HfZrC (Pmn2_1, no. 31), substitutional Na impurity at the Hf site, 1 out of 8; r²SCAN; electronic density of states near the Fermi level (within about 0.4 eV) 0.607 states/eV per atom
Ta2NbN3 (P-62c, no. 190), substitutional vanadium impurity at the Ta site (6-fold site), with 8.33% vanadium; PBE; electronic density of states near the Fermi level (within about 0.4 eV) 0.143 states/eV per atom
ordered ZrAs1.5P0.5 (Pm, no. 6); PBEsol; electronic density of states near the Fermi level (within about 0.4 eV) 0.195 states/eV per atom
CaMgHf2P4 (P4/mmm, no. 123), substitutional Au impurity at the Mg site, 1 out of 8; rev-vdW-DF2; electronic density of states near the Fermi level (within about 0.4 eV) 0.246 states/eV per atom
MnCo3O4 (C2/m, no. 12), substitutional N impurity at the O site (4-fold site), 1 out of 12; r²SCAN; electronic density of states near the Fermi level (within about 0.4 eV) 0.501 states/eV per atom; spin polarization near E_F -39.38 %; M_tot per cell 35.7 μB; maximum local spin moment 3.775 μB
TiBiRu2O6 (R3, no. 146); PBEsol (remark: doubtful); electronic density of states near the Fermi level (within about 0.4 eV) 0.414 states/eV per atom; spin polarization near E_F -39.22 %
SnGe4C (P3m1), In substituting for Sn, 1 in 4; LDA; electronic density of states near the Fermi level (within about 0.4 eV) 0.161 states/eV per atom
LaPd2Ge2 (I4/mmm, no. 139); LDA; electronic density of states near the Fermi level (within about 0.4 eV) 0.591 states/eV per atom
PtSeTe (P3m1, no. 156), substitutional Sb impurity at the Pt site, 1 out of 9; r²SCAN; electronic density of states near the Fermi level (within about 0.4 eV) 0.268 states/eV per atom
ordered Si0.5Ge0.25Sn0.25 (P3m1, no. 156); PBEsol (remark: doubtful: the average over energy may be far from the value at the Fermi level itself, and can even change the other way); electronic density of states near the Fermi level (within about 0.4 eV) 0.142 states/eV per atom
Ba2LaCu2TaO8 (P4/mmm, no. 123), neutral antisite La on the Ba sublattice, 28-site supercell; PBE; electronic density of states near the Fermi level (within about 0.4 eV) 0.099 states/eV per atom
BaAl2 (Fd-3m); LDA; electronic density of states near the Fermi level (within about 0.4 eV) 0.516 states/eV per atom
V2TaMoSi4 (Pmm2, no. 25); PBEsol; electronic density of states near the Fermi level (within about 0.4 eV) 0.611 states/eV per atom
ordered Sn0.5Ge0.25Si0.25 (R3m, no. 160); PBEsol; electronic density of states near the Fermi level (within about 0.4 eV) 0.203 states/eV per atom
HfW5N6 (P-31m), neutral H interstitial, 36-atom cell; r2SCAN+SOC; electronic density of states near the Fermi level (within about 0.4 eV) 0.392 states/eV per atom
Zr2Ti3Nb (P-6m2, no. 187); LDA (VWN); electronic density of states near the Fermi level (within about 0.4 eV) 1.351 states/eV per atom
ZrWS4 (P-6m2, no. 187); GFN1-xTB (tight binding) (remark: doubtful: it relaxed to a cell whose proportions differ from the given one's by over 8%); electronic density of states near the Fermi level (within about 0.4 eV) 0.273 states/eV per atom
TiWAl4 (Amm2, no. 38), substitutional Hf impurity at the Ti site, with 16.7% hafnium; r²SCAN; electronic density of states near the Fermi level (within about 0.4 eV) 0.513 states/eV per atom
Sr2TiMoO6 (I4/m), neutral O interstitial, 30-atom cell; r²SCAN (remark: doubtful: the average over energy may be far from the value at the Fermi level itself, and can even change the other way); electronic density of states near the Fermi level (within about 0.4 eV) 0.281 states/eV per atom
W2MoN3 (Amm2, no. 38), substitutional P impurity at the N site (next to 4 Mo and 2 W), doped with 6.67% P, biaxially strained by +1% in the (001) plane ({10-10} in parent hexagonal indices); PBEsol; electronic density of states near the Fermi level (within about 0.4 eV) 0.509 states/eV per atom
Fe2TeO6 (P42/mnm); revPBE; electronic density of states near the Fermi level (within about 0.4 eV) 0.402 states/eV per atom; spin polarization near E_F -44.62 %; maximum local spin moment 1.105 μB; vs experimental value: ordered moment = 4.35 μB (for Fe, 3 K, neutron powder diffraction)
ordered Hf0.5Zr0.5N (P4/mmm, no. 123), substitutional O impurity at the N site (next to 2 Hf and 4 Zr), +1% biaxial strain in the (001) plane, 1/16 doping; PBEsol; electronic density of states near the Fermi level (within about 0.4 eV) 0.307 states/eV per atom
IrTe2 (P-3m1); LDA; electronic density of states near the Fermi level (within about 0.4 eV) 0.536 states/eV per atom
ThRu2Ge2 (I4/mmm, no. 139); r²SCAN; electronic density of states near the Fermi level (within about 0.4 eV) 0.433 states/eV per atom
TaWMo2Se8 (Pmm2, no. 25); rev-vdW-DF2 (remark: doubtful); electronic density of states near the Fermi level (within about 0.4 eV) 0.278 states/eV per atom
Sn3CGe2 (P3m1, no. 156), neutral missing Sn atom (next to 1 C), 24-site supercell; PBEsol (remark: doubtful); electronic density of states near the Fermi level (within about 0.4 eV) 0.331 states/eV per atom
NbH (I4/mmm); r²SCAN; electronic density of states near the Fermi level (within about 0.4 eV) 0.421 states/eV per atom
PtNiCuAl3 (P4mm, no. 99), neutral antisite Ni on the Cu sublattice, 24-site supercell; r²SCAN; electronic density of states near the Fermi level (within about 0.4 eV) 0.287 states/eV per atom
TaNbAs2P2 (Cm, no. 8); PBE; electronic density of states near the Fermi level (within about 0.4 eV) 0.138 states/eV per atom; formation energy referenced to the Cm phases of NbAsP and TaAsP -0.806 meV/atom
WAl5 (P6322), neutral Al vacancy (site 2 of 3), 36-atom cell; LDA; electronic density of states near the Fermi level (within about 0.4 eV) 0.261 states/eV per atom
RuCo2NiSi8 (P4/mmm, no. 123); LDA; electronic density of states near the Fermi level (within about 0.4 eV) 0.369 states/eV per atom
Li3Ag (Fm-3m); PBEsol; electronic density of states near the Fermi level (within about 0.4 eV) 0.366 states/eV per atom